With PET-OMATPES (a learned potential that was trained on r2SCAN), at its own relaxed structure and not DFT's, we obtain for CrB-type SiY an E$_{f}$ of -0.90 eV atom⁻¹. As measured, SiY (Cmcm) has a formation enthalpy of -135 kJ/mol (298 K).
With HSE06+D3, we obtain for eitelite C$_{2}$MgNa$_{2}$O$_{6}$ a calculated energy gap of 6.67 eV.
Calculations on Bi4Si3O12 (space group I-43d) with BEEF-vdW yield a lattice constant a of 10.491 Å. Measurements on it find a = 10.294 Å (eulytite).
With r2SCANh, we obtain for RhPb (space group P6/mmm) an E$_{f}$ of -0.24 eV atom⁻¹. Experimentally, it has a formation enthalpy of -33 kJ/mol, or -0.171 eV/atom (high-temperature direct synthesis calorimetry).
With BEEF-vdW, we obtain for half-Heusler HoNiSb a lattice constant a of 6.363 Å. In the lab, it shows a = 6.29 Å (diffraction).
With B3LYP, we obtain for Ba(IO3)2·H2O (space group C2/c) an E$_{f}$ of -1.01 eV atom⁻¹. As measured, Ba(IO3)2·H2O (C2/c) has a formation enthalpy of -316 kcal/mol for Ba(IO3)2(H2O), or -1.142 eV/atom (298 K).
Calculations on BaV2O6·H2O (space group P212121) with RPBE (remark: it relaxed far from the starting structure) yield an average volume per atom of 16.1 Å³ per atom.
With LAK, we obtain for zinc-blende AsGa (space group #216) a K$_{0}$ of 65 GPa. Experiment gives it a bulk modulus of 75 GPa (cubic).